DFT results

When unstrained Sn (Fd-3m) is measured, the volume is 34.19 Å³/atom (diffraction). We ran LDA on alpha-Sn (Fd-3m) (-1% biaxial strain in the (110) plane) and found that its V/N is 33.9 Å3/atom. When monoclinic CaN4Sr (C2) (+2% uniaxial strain along [010]) is calculated with HSE06, the density of states within about 0.2 eV of the Fermi energy is 0.370 states/eV per atom, the strain energy is 1.012 meV/atom and the uniaxial stress (tension positive) is 1.116 GPa. We ran vdW-DF-C09 on cubic La3P4Y (Pm-3m) and found that its calculated E_g is 0.00 eV. When spinel In2MgSe4 is calculated with r2SCAN, the V/N is 26.0 Å3/atom. We ran HSE06 on InAl4P5 (R3m) (at 1.5 GPa) and found that its relative volume change is -1.677 %. We ran r2SCAN on monoclinic In8PbSn (C2/m) (-2.4% biaxial strain in the (010) plane) and found that its longest center-to-vertex distance in the Sn coordination polyhedron is 3.709 angstrom. We ran r2SCAN on tetragonal CsLiSe (P4/nmm) and found that its a is 4.687 angstrom, its c-axis length is 7.967 angstrom, its theoretical density is 4.152 g/cm3, its average nearest-neighbour interatomic distance is 2.991 angstrom and its mean bond length at the Li site for 4-fold coordination is 2.690 angstrom. We ran PBEsol on orthorhombic Co3InMg2 (Cmmm) and found that its isotropic aggregate V_P is 5.419 km/s, its polycrystalline shear wave velocity is 3.018 km/s and its θ_D^el is 418.2 K. We ran PET-OMAD-S (machine-learned potential) on rhombohedral AuRb3SSe (R3c) and found that its K_0 is 17 GPa. We ran DSH on tetragonal Al2SSi (I-42d) and found that its calculated E_g is 1.85 eV. When cubic AsPdY (F-43m) is calculated with evGW0@r2SCAN, the calculated min. direct gap is 0.696 eV. When monoclinic Bi2S2Se (C2/m) is calculated with rVV10, the V/N is 28.0 Å3/atom. We ran r2SCAN on hexagonal MgO2Zn (P-6m2) (+2.4% uniaxial strain along [1-100]) and found that its average κ_L at 300 K is 27.82 W/mK, its κ_L perpendicular to c at 300 K is 24.12 W/mK, its c-axis phonon thermal conductivity κ_ph at T = 300 K is 35.23 W/mK and its mean κ_lat of the monoisotopic crystal at T = 300 K is 28.85 W/mK. We ran PBEsol on triclinic Cu2GeS3SeSr (P1) and found that its theoretical density is 4.568 g/cm3, its average nearest-neighbour interatomic distance is 2.336 angstrom, its a is 5.955 angstrom, its unit-cell parameter b is 6.016 angstrom, its c-axis length is 6.128 angstrom and its mean bond length at the Cu site for 5-fold coordination is 2.521 angstrom. We ran r2SCAN+rVV10 on rhombohedral BaCu2In (R-3m) and found that its V/N is 24.7 Å3/atom. We ran PBEsol+U on SrPbF6 (R-3m) and found that its lowest optical phonon frequency at Γ (imaginary shown as negative) is -69.69 cm^-1, its average ε_∞ is 2.719 and its zero-frequency electronic refractive index (directional average) is 1.649. We ran PBEsol on NiAs-type MgSe (remark: without LO-TO splitting) and found that its highest phonon wavenumber at q = 0 (without LO–TO splitting) is 368 cm^-1. When trigonal RaSe3Sr2 (P-3m1) (+2% biaxial strain in the (11-20) plane) is calculated with HSE06, the calculated min. direct gap is 3.345 eV. When W3C2 (R-3c) is calculated with HSE06, the V/N is 11.6 Å3/atom. When trigonal Al2MgPt2Y (P-3m1) is calculated with r2SCAN, the theoretical density is 8.476 g/cm3, the average nearest-neighbour interatomic distance is 2.687 angstrom, the a is 4.391 angstrom, the c-axis length is 6.540 angstrom and the Y-site bond length averaged over the 14 nearest neighbours is 3.200 angstrom. As measured, unstrained CaMoO4 (tetragonal scheelite, I41/a) has a band gap of 3.79 eV (powder, UV-vis diffuse reflectance). When scheelite-type CaMoO4 (I41/a) (+3% biaxial strain in the (110) plane, other dimensions held) is calculated with DD-RSH-CAM, the calculated min. direct gap is 6.569 eV. We ran LDA on SrCuSi (P63/mmc) and found that its heat of formation is -0.37 eV atom⁻¹. When Ir5LiAl4 (P4/mmm) (on the lattice of Ir5ZnAl4) is calculated with PBEsol, the phonon-limited in-plane resistivity ρ_ab at 300 K is 3.638 μΩ cm, the phonon-limited electrical resistivity ρ_c at 300 K is 4.202 μΩ cm, the electron-phonon coupling strength λ is 0.164 and the 300 K electron mean free path is 41.24 nm. When tetragonal Au3La4Li (P4/mmm) is calculated with r2SCAN (remark: without LO-TO splitting), the highest phonon wavenumber at q = 0 (without LO–TO splitting) is 278 cm^-1.